{"compound": "RuIrO4", "space_group": "P-42_1m", "method": "TPSS", "density of states within about 0.4 eV of the Fermi level [states/eV per atom]": 0.476}
{"compound": "WPtS3Te", "space_group": "P3m1", "method": "rev-vdW-DF2", "lattice constant a [Å]": 3.388, "lattice constant c [Å]": 12.37}
{"compound": "dipotassium peroxide (KO)", "space_group": "P-62m", "method": "DFT (LDA)", "volume [Å³ per atom]": 16.5, "observed": "KO (Cmce): volume 19.10 Å³/atom (diffraction)"}
{"compound": "tungsten(IV) sulfide (WS2)", "space_group": "P6_3/mmc", "system": "gallium atom occupying a tungsten lattice site (GaW), Ga doping level: 12.5%", "method": "DFT-HSE06", "remark": "doubtful", "calculated widest gap near the Fermi level [eV]": 0.648, "net spin moment of the cell [μB]": 0.500, "largest spin moment on one atom [μB]": 0.106, "observed": "undoped WS2 (P63/mmc): band gap 1.4 eV (indirect, bulk)"}
{"compound": "In4Ga4As6SbP", "space_group": "Pm", "method": "PBE+D3(BJ)", "calculated band gap [eV]": 0.00}
{"compound": "Sn2Ge2SeTe3", "space_group": "Pm", "method": "rev-vdW-DF2", "volume [Å³ per atom]": 29.1}
{"compound": "GeSi2", "space_group": "I-4m2", "system": "neutral vacant silicon site (VSi) (next to 4 Ge), 30-atom host supercell, Si-rich regime", "method": "MACE-MPA-0 (machine-learned potential)", "formation energy [eV]": 1.94}
{"compound": "zinc tin trioxide (ZnSnO3)", "space_group": "C2/m", "method": "HSE06@PBE", "calculated band gap [eV]": 2.41, "observed": "ZnSnO3 (phase not stated): band gap 3.5 eV (1e+20 carriers per cm³)"}
{"compound": "Ta2Nb2AsP3", "space_group": "Cm", "system": "neutral vacant tantalum site (VTa) (next to 6 P), periodic cell with 24 atoms", "method": "LAK", "largest spin moment on one atom [μB]": 0.177}
{"compound": "NiAg(10-10) surface", "space_group": "R-3m", "system": "3.9 Å thick film", "method": "DFT (LDA)", "remark": "doubtful", "density of states within about 0.2 eV of the Fermi level [states/eV per atom]": 1.564}
{"compound": "ordered Sb2Se1.5Te1.5", "space_group": "P-1", "system": "phosphorus atom occupying a selenium lattice site (PSe) (6-fold site), 1 out of 9", "method": "PBE+D3(BJ)", "remark": "doubtful", "substitution energy [eV]": 1.05}
{"compound": "awaruite (Ni3Fe)", "system": "(111) surface plane, 10.2 Å thick film", "method": "PET-OMat-S (machine-learned potential)", "surface energy [J/m²]": 2.09}